Simulation summary

compound & symmetry & case & method & remark & result & observed \\
\hline
TiWO5 & Pmc2_1 & under +2.25% shear between [001] and [010] & PBE & doubtful: the cell may not be fully relaxed & CBM effective mass 1.01 m0 & - \\
KCs3BrICl2 & P4/mmm & - & LDA & - & calculated bandgap 3.9 eV & - \\
Mn2FeCo & Pmm2 & uniaxial strain ε = +2% along [001] & MACE-MPA-0 (machine-learned potential) & - & strain energy 3.600 meV per atom; uniaxial tensile stress (negative in compression) 5.395 GPa & - \\
Ba2SnO4 & Pnma & at 6 GPa & rigid-ion Morse (force field) & - & cell volume per atom 17 Å³ per atom & Ba2SnO4 (I4/mmm) at ambient pressure: volume 16.17 Å³/atom (diffraction) \\
VFeNiSi & I-4m2 & at 16 GPa & PW91 & - & calculated bandgap 0.0 eV & - \\
InAl5N6 & P3m1 & - & HSE06@PBE & - & calculated bandgap 2.8 eV & - \\
Hf8O13 & R-3 & +1.6% biaxial (10-10) strain at constant perpendicular cell length & PBE & doubtful & hole conductivity effective mass (directional harmonic mean) 0.850 m0; strain energy 7.077 meV per atom & - \\
AlBN2 & Cm & (100) in-plane biaxial strain of +0.8% & PBEsol & - & maximum first-shell bond length around boron 1.519 angstrom; ε_⊥ (normal to the (100) plane) -0.681 % & - \\
PdCoOS & R3m & (11-20) in-plane biaxial strain of +2% & LAK & - & cell volume per atom 14 Å³ per atom & - \\
Cs2NaBiCl6 & P4/mmm & at 8 GPa & PBEsol & - & cell volume per atom 26 Å³ per atom & Cs2NaBiCl6 (Fm-3m) at ambient pressure: volume 31.87 Å³/atom (298 K, diffraction) \\
Fe & Fm-3m & - & SCAN & doubtful & bulk elastic modulus 352 GPa & Fe (Im-3m): bulk modulus 168.1 GPa (300 K, Vinet fit to the X-ray compression data of Dewaele et al.) \\
ScGaP2O8 & P-4 & (001) in-plane biaxial strain of +1% & PBEsol & - & cell volume per atom 17 Å³ per atom & - \\